Calculated properties

HSE06 gives tetragonal AlIn3Te4 (space group I422, No. 97) a cell volume per atom of 31.5 Å³/atom.

N12 gives orthorhombic BaGa (space group Imma, No. 74) a cell volume per atom of 30.2 Å³/atom.

HSE06 gives Ba2SiGeSe6 (space group C2) a cell volume per atom of 30.0 Å³/atom.

r²SCAN predicts that TlSe-type InGaTe2 (space group I4/mcm) (+2% biaxial strain in the (110) plane) has a cell volume per atom of 31.8 Å³/atom.

r²SCAN gives orthorhombic In4AlSb4As (space group Imm2, No. 44) a cell volume per atom of 32.5 Å³/atom.

PBEsol predicts that CaCu2In (space group Fm-3m) has a cell volume per atom of 17.8 Å³/atom.

r²SCAN predicts that rhombohedral Tl2CdPbBr6 (space group R3, No. 146) has a cell volume per atom of 35.4 Å³/atom.

PET-OMAD-S+D3(BJ) (machine-learned potential) gives tetragonal Al3P2As (space group I-4m2, No. 119) (+3% (001) biaxial strain) a cell volume per atom of 21.2 Å³/atom.

PET-OMat-S (machine-learned potential) predicts that tetragonal HfPt2Ag (space group I4/mmm, No. 139) has a cell volume per atom of 16.8 Å³/atom.

SG4 predicts that Y4ZrNbZn6 (space group C2/m) has a cell volume per atom of 19.9 Å³/atom.

PBEsol predicts that SrCaSe4 (space group C2) has a cell volume per atom of 26.4 Å³/atom.

PBEsol gives rhombohedral MgCu4S3Te2 (space group R3m, No. 160) a cell volume per atom of 20.5 Å³/atom.

HSE06 gives rhombohedral NaAlS2 (space group R-3m, No. 166) a cell volume per atom of 21.3 Å³/atom.

EAM (force field) predicts that tetragonal WMo8 (space group I4/mmm, No. 139) has a cell volume per atom of 15.7 Å³/atom.

PBEsol predicts that HfWCu (space group P4/nmm) has a cell volume per atom of 15.9 Å³/atom.

r2SCANh predicts that hexagonal ZnTe (space group P6_422, No. 181) has a cell volume per atom of 25.8 Å³/atom. Experiment gives ZnTe (F-43m) a volume of 28.08 Å³/atom (diffraction).

r2SCAN+rVV10 gives monoclinic Ru2PtCuAl2 (space group C2, No. 5) a cell volume per atom of 13.6 Å³/atom.

PET-OMAD-S (machine-learned potential) predicts that cubic Cu3TaSe4 (space group P-43m, No. 215) has a cell volume per atom of 21.2 Å³/atom.

rVV10 predicts that trigonal Hf3SSeTe4 (space group P3m1, No. 156) has a cell volume per atom of 28.9 Å³/atom.

LDA gives Al4PSb3 (space group R3m) a cell volume per atom of 26.2 Å³/atom.

HSE06 gives monoclinic Sr2ThLi2Te5 (space group C2/m, No. 12) a cell volume per atom of 32.4 Å³/atom.

SevenNet-l3i5+D3(BJ) (machine-learned potential) gives ZnHgSe2 (space group P3m1) a cell volume per atom of 26.1 Å³/atom.

HISS gives tetragonal CuHg2InSe4 (space group I-4, No. 82) (-0.5% (001) biaxial strain) a cell volume per atom of 26.4 Å³/atom.

PBEsol gives rhombohedral LaCoH6 (space group R-3m, No. 166) (-1% (0001) biaxial strain) a cell volume per atom of 7.9 Å³/atom.

r2SCAN+SOC predicts that Hf3SnH (space group Pm-3m) has a cell volume per atom of 17.3 Å³/atom.

HSE12 gives CdPt5Sb (space group P4/mmm) a cell volume per atom of 17.2 Å³/atom.

r²SCAN gives rhombohedral Hg7Se5Te2 (space group R3m, No. 160) a cell volume per atom of 31.2 Å³/atom.

PET-MAD-S 1.6 (machine-learned potential) gives orthorhombic HfSnO4 (space group Cmmm, No. 65) (-2.25% (100) biaxial strain) a cell volume per atom of 11.9 Å³/atom.

WC predicts that tetragonal AgTlSiSe4 (space group I-4, No. 82) has a cell volume per atom of 25.2 Å³/atom.

MACE-MPA-0 (machine-learned potential) gives tetragonal Mn2B (space group I4/mcm, No. 140) a cell volume per atom of 8.9 Å³/atom. When it is measured, the volume is 9.29 Å³/atom (diffraction).

LDA gives rhombohedral Pb2SSe (space group R-3m, No. 166) a cell volume per atom of 26.1 Å³/atom.

r2SCAN+rVV10 gives orthorhombic MgZnZr2Rh2 (space group Imma, No. 74) a cell volume per atom of 16.9 Å³/atom.